Computed values

Task: estimate the r2SCAN result for the magnesium cobalt germanide MgCoGe [P4/nmm].
Answer: shear modulus 57 GPa and Young's modulus 141 GPa

Q: What does r²SCAN+rVV10 give for Pb$_{2}$TiO(SeO$_{3}$)$_{2}$ClF [P2$_{1}$]?
A: The volume is 16 Å³ per atom.
Experiment gives it a volume of 15.90 Å³/atom (293 K, diffraction).

Q: What does AFQMC on cohesion (against r²SCAN) give for K$_{3}$I$_{2}$Br [P-3m1]?
A: The correction by AFQMC to the cohesive energy is 0.10 eV per atom.

Q: What does HSE06 give for CuMn$_{2}$Ti$_{3}$(PO$_{4}$)$_{6}$ [P1] (remark: the magnetic order is undecided)?
A: The magnetic moment is 0.2 μB per atom.

Q: What does r2SCAN give for Cr2VO6 [P42/mnm]?
A: The bulk modulus is 243 GPa.

Q: What does r2SCAN give for ZnBe3O4 [I-42m]?
A: The magnetic moment is 0.0 μB per atom.

Task: estimate the r2SCAN result for a (001)-oriented surface of calcium nickel nitride CaNiN [P4$_{2}$/mmc] (spin-paired calculation).
Answer: surface energy 1.4 J/m²

Task: estimate the r2SCAN result for the vanadium iron germanide V$_{12}$FeGe$_{3}$ [Pmmm].
Answer: formation energy -0.3 eV per atom

Q: What does r2SCAN give for Mn$_{5}$FeCo$_{6}$ intermetallic [Cmmm]?
A: The largest atomic moment is 3.07 μB, the magnetisation is 2.14 T, the size of the spin polarisation at Fermi level is 83 % and the lead of parallel spins over the best other order is 26 meV per magnetic atom.

Q: What does r²SCAN+rVV10 give for Cs2GeCl6 [Fm-3m]?
A: The magnetic moment is 0.0 μB per atom.

Task: estimate the r²SCAN+U result for the gallium vanadium oxide GaV$_{2}$O$_{5}$ [P-1].
Answer: density 5.09 g/cm³ and energy above competing phases 1 meV/atom

Q: What does r2SCAN give for the yttrium cobalt germanide YCo$_{2}$Ge$_{2}$ [I4/mmm]?
A: The magnetic moment is 0.0 μB per atom.

Q: What does r2SCAN give for MgZrO3 [R3c]?
A: The bulk modulus is 161 GPa.

Q: What does r2SCAN give for a (081)-oriented surface of vanadium boride V$_{5}$B$_{6}$ [Cmmm]?
A: The surface energy is 3.6 J/m².

Q: What does r²SCAN+rVV10 give for pyrite-type PtSb$_{2}$?
A: The density is 10.72 g/cm³, the cohesive energy is 4.43 eV/atom and the states at Fermi level is 0.039 per eV per atom.
In experiments on it, the density is 10.91 g/cm³ (geversite, pyrite type).

Q: What does r²SCAN+rVV10 give for BaSrSiS$_{4}$ [P2$_{1}$/m]?
A: The shear modulus is 18 GPa and the Young's modulus is 48 GPa.